According to PBEsol, Al₈Mn₄Sc [No. 139] has a volume per atom of 14.0 Å^3/atom. In experiments on it, the volume is 14.99 Å³/atom (diffraction). According to PET-OMat-S (machine-learned potential), TeMoO₆ [No. 123] (at 10 GPa) has a volume per atom of 13.2 Å^3/atom.